Calculated properties

Formula, Space group, System, Functional, Result, lab value
monoclinic Cu6Sn5, -, -, DFT (PBEsol), cell length a 10.89 Å; b 7.261 Å; unit-cell parameter c 9.791 Å; ρ_calc 8.461 g/cm³; ⟨d_NN⟩ 2.580 Å; conventional unit-cell parameter β 98.86 °, "a = 11.022, b = 7.282, c = 9.827 Å (on the paper's own axes); Cu6Sn5 (η, P63/mmc): density 8.27 g/cm³"
tetragonal Ga2AlBi3, I-4m2, -, DFT (PBEsol), cell length a 4.485 Å; unit-cell parameter c 18.99 Å; ρ_calc 6.898 g/cm³; ⟨d_NN⟩ 2.743 Å, -
orthorhombic GeSc2Se2Te2, Imm2, -2% [001] uniaxial strain, DFT (PBE), cell length a 5.673 Å; b 5.824 Å; unit-cell parameter c 11.15 Å; ρ_calc 5.189 g/cm³; ⟨d_NN⟩ 2.704 Å; d_min(Te–first shell) 2.825 Å, -
monoclinic CaMnSi3O8, Pc, -, PBE+U, cell length a 8.243 Å; b 5.103 Å; unit-cell parameter c 11.97 Å; conventional unit-cell parameter β 132.7 °, -
monoclinic Al4PAs2Sb, Pm, +2.4% [001] uniaxial strain, DFT (PBEsol), cell length a 5.660 Å; b 4.063 Å; unit-cell parameter c 8.336 Å; ρ_calc 3.556 g/cm³; ⟨d_NN⟩ 2.459 Å; d_min(As–first shell) 2.460 Å, -
orthorhombic ordered Hf0.25Ti0.75O2, Immm, "(001) biaxial strain, ε = +2.25%", DFT (PBEsol), cell length a 6.159 Å; b 6.698 Å; unit-cell parameter c 6.548 Å; ρ_calc 5.534 g/cm³; ⟨d_NN⟩ 1.981 Å; d_min(O–first shell) 1.966 Å, -
orthorhombic Ga2AlAs2Sb, Imm2, -, r2SCAN meta-GGA, cell length a 4.128 Å; b 4.131 Å; unit-cell parameter c 17.48 Å; ρ_calc 4.880 g/cm³; ⟨d_NN⟩ 2.503 Å; d_min(Ga–first shell) 2.482 Å, -
cubic Nb6Fe6CuZn16, Fm-3m, -, DFT (PBE), cell length a 11.90 Å, -